DFT results

ordered Zr0.5Hf0.5PdSi2 (Pm, No. 6) was studied in DFT-PBEsol, where its average DOS within approximately ±0.2 eV of the Fermi level equals 0.372 states/eV per atom. LaIrGe (I41md) was studied in DFT-PBEsol, where its average DOS within approximately ±0.2 eV of the Fermi level equals 0.513 states/eV per atom. TaNbC2 (P4/mmm) was studied in PW91, where its average DOS within approximately ±0.2 eV of the Fermi level equals 0.342 states/eV per atom and its mean Fermi speed equals 8.523 10⁵ m/s. Within DFT (LDA), SnVMoSe6 (P3m1, No. 156) (remark: doubtful) is found to have an average DOS within approximately ±0.2 eV of the Fermi level of 0.392 states/eV per atom and a spin polarization P close to the Fermi level of 29.02 %. Within PBE+D3(BJ), TaSnSe4 (P-3m1, No. 164) (+3% biaxial strain in the (0001) plane, other dimensions held) is found to have an average DOS within approximately ±0.2 eV of the Fermi level of 0.403 states/eV per atom, an elastic strain energy of 18.66 meV per atom and a direction-averaged in-plane stress σip (positive for tension) of 4.051 GPa. Within DFT-PBE, Pt3PdSi4 (Pm, No. 6) (-0.8% biaxial strain in the (001) plane) is found to have an average DOS within approximately ±0.2 eV of the Fermi level of 0.246 states/eV per atom, an elastic strain energy of 1.531 meV per atom and a direction-averaged in-plane stress σip (positive for tension) of -2.025 GPa. TcN (P63/mmc) (-1.2% biaxial strain in the (0001) plane) was studied in DFT-PBE, where its average DOS within approximately ±0.2 eV of the Fermi level equals 0.570 states/eV per atom, its mean Fermi speed equals 6.000 10⁵ m/s, its elastic strain energy equals 2.735 meV per atom and its direction-averaged in-plane stress σip (positive for tension) equals -4.599 GPa. Within rev-vdW-DF2, lithium zinc antimonide (P4/nmm, No. 129) (+1.5% biaxial strain in the (100) plane, other dimensions held) (remark: doubtful) is found to have an average DOS within approximately ±0.2 eV of the Fermi level of 0.084 states/eV per atom. Within DFT (r2SCAN), SrCo2As2 (I4/mmm, No. 139) is found to have an average DOS within approximately ±0.2 eV of the Fermi level of 0.557 states/eV per atom, a spin polarization P close to the Fermi level of 21.56 % and a maximum site-projected spin moment of 0.627 Bohr magnetons. BaTiGe (P4/nmm, No. 129) (+0.8% biaxial strain in the (001) plane) was studied in DFT-PBE, where its average DOS within approximately ±0.2 eV of the Fermi level equals 1.402 states/eV per atom, its elastic strain energy equals 0.818 meV per atom and its direction-averaged in-plane stress σip (positive for tension) equals 0.556 GPa. A 2D sheet of TiZrPTe2 was studied in WC, where its average DOS within approximately ±0.2 eV of the Fermi level equals 0.470 states/eV per atom. AgCu2Pt (F-43m, No. 216) (at 6 GPa) was studied in MS2, where its average DOS within approximately ±0.2 eV of the Fermi level equals 0.307 states/eV per atom and its mean Fermi speed equals 8.308 10⁵ m/s. Within DFT-PBEsol, CoNi3GeSi3 (Pm, No. 6) (+2.4% biaxial strain in the (001) plane) is found to have an average DOS within approximately ±0.2 eV of the Fermi level of 0.285 states/eV per atom. Within PBE+D4, Au2Ag (P6_3/mmc, No. 194) is found to have an average DOS within approximately ±0.2 eV of the Fermi level of 0.255 states/eV per atom. Within LAK, GaAlNSb (P3m1, No. 156) is found to have an average DOS within approximately ±0.2 eV of the Fermi level of 0.229 states/eV per atom. nickeline (nickel arsenide) was studied in DFT (r2SCAN), where its average DOS within approximately ±0.2 eV of the Fermi level equals 0.481 states/eV per atom and its mean Fermi speed equals 5.959 10⁵ m/s. Within DFT-PBE, TiNbMo4 (P2/m, No. 10) (at 3 GPa) is found to have an average DOS within approximately ±0.2 eV of the Fermi level of 0.758 states/eV per atom. Within DFT-PBEsol, FeNi (Pm-3m, No. 221) is found to have an average DOS within approximately ±0.2 eV of the Fermi level of 1.622 states/eV per atom, a mean Fermi speed of 2.407 10⁵ m/s, a spin polarization P close to the Fermi level of -80.94 % and a maximum site-projected spin moment of 2.809 Bohr magnetons. Experimentally, FeNi (alloy, Fm-3m) has an ordered moment of 2.6 μB (for Fe, neutron diffuse scattering). Within DFT (LDA), Pd5InAs (P4/mmm, No. 123) (+3% biaxial strain in the (001) plane) is found to have an average DOS within approximately ±0.2 eV of the Fermi level of 0.202 states/eV per atom. cerium monoxide (Fm-3m, No. 225) (-1.5% biaxial strain in the (111) plane, other dimensions held) was studied in DFT-PBEsol (remark: doubtful), where its average DOS within approximately ±0.2 eV of the Fermi level equals 1.158 states/eV per atom. NiCuSn8 (C222, No. 21) was studied in vdW-DF-cx, where its average DOS within approximately ±0.2 eV of the Fermi level equals 0.406 states/eV per atom. Within WC, TiRu2Ir (P4/mmm) is found to have an average DOS within approximately ±0.2 eV of the Fermi level of 1.109 states/eV per atom and a mean Fermi speed of 3.446 10⁵ m/s. Within DFT (r2SCAN), Cd2AsCl (R-3m, No. 166) is found to have an average DOS within approximately ±0.2 eV of the Fermi level of 0.165 states/eV per atom and a mean Fermi speed of 5.157 10⁵ m/s. Co6PtNi (P-6m2) was studied in DFT (LDA), where its average DOS within approximately ±0.2 eV of the Fermi level equals 0.742 states/eV per atom, its spin polarization P close to the Fermi level equals -51.09 % and its maximum site-projected spin moment equals 1.667 Bohr magnetons. Ta2Nb3N5 (R-3m) was studied in DFT-PBEsol, where its average DOS within approximately ±0.2 eV of the Fermi level equals 0.443 states/eV per atom. Within LDA (VWN), Co2Cu (P4/mmm, No. 123) is found to have an average DOS within approximately ±0.2 eV of the Fermi level of 1.505 states/eV per atom, a mean Fermi speed of 2.294 10⁵ m/s, a spin polarization P close to the Fermi level of -80.97 % and a maximum site-projected spin moment of 1.738 Bohr magnetons. D022 VPd3 (+2.4% biaxial strain in the (001) plane, other dimensions held) was studied in DFT-PBEsol, where its average DOS within approximately ±0.2 eV of the Fermi level equals 0.862 states/eV per atom, its mean Fermi speed equals 2.792 10⁵ m/s, its spin polarization P close to the Fermi level equals 33.57 %, its maximum site-projected spin moment equals 0.563 Bohr magnetons and its direction-averaged in-plane stress σip (positive for tension) equals 9.969 GPa. Within PBE+D3(BJ), ordered In1.5Ga0.5NAs (P3m1, No. 156) is found to have an average DOS within approximately ±0.2 eV of the Fermi level of 0.108 states/eV per atom. Within DFT (LDA), MnFeCo6 (P4/mmm, No. 123) (-1.6% uniaxial strain along [110]) is found to have an average DOS within approximately ±0.2 eV of the Fermi level of 1.547 states/eV per atom, a spin polarization P close to the Fermi level of 25.42 %, a maximum site-projected spin moment of 1.928 Bohr magnetons, an elastic strain energy of 3.823 meV per atom and a uniaxial stress (+ tensile, − compressive) of -7.986 GPa. Within DFT-PBEsol, NaPb (P4/mmm, No. 123) is found to have an average DOS within approximately ±0.2 eV of the Fermi level of 0.443 states/eV per atom. Within WC+SOC, germanium (P6_3/mmc, No. 194) is found to have an average DOS within approximately ±0.2 eV of the Fermi level of 0.444 states/eV per atom. Within rev-vdW-DF2, a sheet of TiMoTe4 (-2% uniaxial strain along a shortest lattice vector) is found to have an average DOS within approximately ±0.2 eV of the Fermi level of 0.623 states/eV per atom.